Computed values

ordered Hf0.25Zr0.75O2 (space group R-3m, no. 166)
functional: GGA-PBEsol
effective mass of electrons: 0.81 mₑ

ordered In0.75Ga0.25Se0.5S0.5 (space group R3m, no. 160), -1.5% biaxial strain in the (0001) plane, other dimensions held
functional: PBE+D3(BJ)
directional harmonic mean hole mass ⟨1/m_h*⟩⁻¹: 0.261 mₑ

Cd2Zn2S3Se (space group P3m1), +3.6% uniaxial strain along [1-100], other dimensions held
functional: HSE06@PBE
calculated band gap: 1.54 eV

α-niobium subcarbide (space group Pnma, no. 62), +0.8% uniaxial strain along [010]
functional: TPSS
electronic density of states near the Fermi level (within about 0.4 eV): 0.444 states/eV per atom

ordered Ge0.5Sn0.5Se2, 2D slab
functional: GGA-PBEsol
calculated band gap: 0.22 eV

Ag5In3Bi4 (space group Pmm2, no. 25)
functional: revPBE+D3(BJ)
electronic density of states near the Fermi level (within about 0.4 eV): 0.388 states/eV per atom

HgZnSTe (space group Pmm2), +1.6% biaxial strain in the (001) plane, other dimensions held
functional: PET-OMat-S+D3(BJ) (machine-learned potential)
remark: without LO-TO splitting
highest-frequency Γ mode without LO–TO splitting: 225 cm-1

ordered Sn0.5Ge0.5Se0.5Te0.5 (space group Pm, no. 6)
functional: GW (G₀W₀@PBEsol)
calculated band gap: 0.71 eV

hcp Li (space group P63/mmc)
functional: GGA-PBEsol
remark: doubtful
unit-cell edge length c: 5.003 Å
experimental value: a = 3.111, c = 5.093 Å (78 K, diffraction)

W4S7Se (space group Pm), -1% uniaxial strain along [010]
functional: PBE+D3(BJ)
V/N: 17.6 Å³/atom

wurtzite ZnO (space group P63mc), -0.5% uniaxial strain along [11-20]
functional: GGA-PBEsol
⟨ε_⊥⟩: 0.185 %

TaVMoO8 (space group Cm, no. 8), +2% uniaxial strain along [001]
functional: HSE
calculated band gap: 2.34 eV

Ir2CoAl3 (space group C2/m, no. 12)
functional: GGA-PBEsol
total magnetic moment per atom: 0.02 μB/atom

α-quartz silicon dioxide (space group P3_121, no. 152)
functional: Vashishta (force field)
V/N: 12.6 Å³/atom
experimental value: volume = 12.55 Å³/atom (diffraction)

ordered In0.6Al0.4As0.6P0.4 (space group R3m, no. 160)
functional: r²SCAN
heat of formation: -0.46 eV atom⁻¹

SrSc2NbO6 (space group Pmc2_1, no. 26)
functional: GGA-PBEsol
heat of formation: -3.10 eV atom⁻¹